{"compound": "Pb2ZrTiO6", "space_group": "P4/mmm", "method": "r2SCAN", "V/N [Å³/atom]": 13.2}
{"compound": "(1 0 0) WAs₂ surface", "space_group": "#12", "system": "slab thickness = 11.9 Å", "method": "PBEsol", "work function φ [eV]": 4.66}
{"compound": "WMoS2Se2", "space_group": "P-6m2", "system": "Sb substituting for W, 25% Sb", "method": "PBE+D3(BJ)", "remark": "doubtful", "total magnetization of the cell [μ_B]": 0.164, "maximum atom-resolved spin moment [μ_B]": 0.025}
{"compound": "MnCrAl2O4Cl4", "space_group": "Fmm2", "method": "r2SCAN+rVV10", "calculated bandgap [eV]": 0.51}
{"compound": "(1 0 0) Zn₅S₄Te surface", "space_group": "#119", "system": "slab thickness = 5.9 Å", "method": "PBEsol", "calculated direct gap E_g,dir [eV]": 1.385}
{"compound": "CuSn₃O₄", "space_group": "#25", "system": "sheet, thickness 1 layer", "method": "r2SCAN+rVV10", "remark": "doubtful", "work function φ [eV]": 4.98}
{"compound": "Sb₂Se₂Te", "space_group": "#166", "system": "sheet, 2L", "method": "HSE06", "remark": "doubtful: the k-points may have missed a band edge, or a crossing of bands", "calculated bandgap [eV]": 0.90}
{"compound": "InGaAs₂", "space_group": "#156", "method": "PBE", "formation enthalpy [eV per atom]": -0.26}
{"compound": "Nb3CN2", "space_group": "P-6m2", "system": "neutral Nb vacancy (next to 6 N), 24-atom cell", "method": "LDA", "density of states N(E) averaged over approximately E_F ± 0.4 eV [states/eV per atom]": 0.389}
{"compound": "RuNiCu2Al4", "space_group": "Cmmm", "method": "PET-OMat-S (machine-learned potential)", "Hill shear modulus [GPa]": 63.52, "isotropic Young's modulus in the Voigt–Reuss–Hill (VRH) scheme [GPa]": 166.9}
{"compound": "Mg3SSeTe", "space_group": "P3m1", "system": "(11-20) surface, 8.5 Å film", "method": "PBEsol", "conduction band minimum below the vacuum level [eV]": 3.45}
{"compound": "spinel ZnGa₂O₄", "system": "neutral O-site vacancy, calculated in a cell of 28 atoms", "method": "LDA", "calculated largest E_g near the Fermi energy [eV]": 1.164, "calculated ε(lowest unoccupied) − ε(highest occupied) [eV]": 1.164}
{"compound": "Ga₂InAsSb₂", "space_group": "#156", "system": "Sn incorporated on the Sb sublattice (next to 1 Ga and 3 In), 1 of 8 replaced", "method": "r2SCAN", "density of states N(E) averaged over approximately E_F ± 0.4 eV [states/eV per atom]": 0.102}
{"compound": "Si₃C", "space_group": "#160", "system": "Mg incorporated on the Si sublattice (next to 3 C), 1 of 21 replaced", "method": "rev-vdW-DF2", "remark": "doubtful: it includes the strain energy of another functional's geometry", "substitution energy [eV]": -0.93}
{"compound": "Ga2AlAs3", "space_group": "P3m1", "system": "(11-20) surface, 8.0 Å film", "method": "WC", "E_vac − E_VBM [eV]": 5.05}
{"compound": "rutile VO2", "space_group": "P42/mnm", "system": "(100) surface, 9.1 Å film", "method": "revPBE", "calculated bandgap [eV]": 0.00, "experimental value": "bulk VO2 (monoclinic M1, P21/c): band gap = 0.6 eV"}